According to rVV10, Hf3ZrSe6Te2 (space group P2/m) has an atomic volume of 27 Å3/atom. At the r2SCAN level, WPd3 (space group No. 194) shows an atomic volume of 15 Å3/atom. According to vdW-DF3-opt2, MgSnSe2 (space group No. 164) has an atomic volume of 24 Å3/atom. According to optB88-vdW, TiTeSe4 (space group C2/m) has an atomic volume of 26 Å3/atom. At the N12 level, ordered Sn0.1Ge0.1Si0.8 (space group No. 8) shows an atomic volume of 21 Å3/atom. At the r2SCAN+rVV10 level, RuSn (space group No. 221) shows an atomic volume of 16 Å3/atom. At the PET-OMat-S (machine-learned potential) level, IrNi2ZnB (space group No. 123) shows an atomic volume of 12 Å3/atom. According to PBEsol, CuAgIn2Se2Te2 (space group No. 1) has an atomic volume of 28 Å3/atom. According to r2SCAN, NbSiC2 (space group No. 186) has an atomic volume of 12 Å3/atom. At the r2SCAN level, CaTi2Pt3 (space group No. 123) shows an atomic volume of 18 Å3/atom. According to PBEsol, Ag4H3F (space group No. 139) has an atomic volume of 12 Å3/atom. At the AM05+U level, Cu2NiSiO4 (space group P2/m) shows an atomic volume of 10 Å3/atom. According to HSEsol, In3BP3As (space group No. 160) has an atomic volume of 22 Å3/atom. At the PBEsol level, Mg8SeSTe6 (space group No. 6) (ε_[010] = -1%, uniaxial) shows an atomic volume of 31 Å3/atom. At the HSE06 level, Ag2CaSnS4 (space group No. 121) shows an atomic volume of 26 Å3/atom. At the PBEsol level, NbRh2Sn (space group No. 139) shows an atomic volume of 16 Å3/atom. In experiments on CuP2 (P21/c), the volume is 16.14 Å³/atom (diffraction). At the PET-MAD-S 1.6 (machine-learned potential) level, CuP2 (space group P21/c) shows an atomic volume of 16 Å3/atom. At the PBEsol level, Sr2Au2ZnSi5 (space group No. 38) (ε_[100] = -0.5%, uniaxial) shows an atomic volume of 19 Å3/atom. At the rev-vdW-DF2 level, CuNb2Sb3 (space group No. 115) (ε_[001] = -1.5%, uniaxial) shows an atomic volume of 20 Å3/atom. At the vdW-DF2 level, Au2Cu3AgIn2 (space group C222) shows an atomic volume of 19 Å3/atom. According to HSE06, ordered Mg0.2Cd0.8S (space group No. 160) ((11-20) plane strained biaxially by -1.2%) has an atomic volume of 25 Å3/atom. According to HSE06, Mg2HgS3 (space group No. 9) has an atomic volume of 24 Å3/atom. At the PBEsol level, KNa4CuO2Se (space group No. 123) shows an atomic volume of 21 Å3/atom. According to PBEsol, ordered GaAs0.5Sb0.5 (space group No. 31) has an atomic volume of 26 Å3/atom.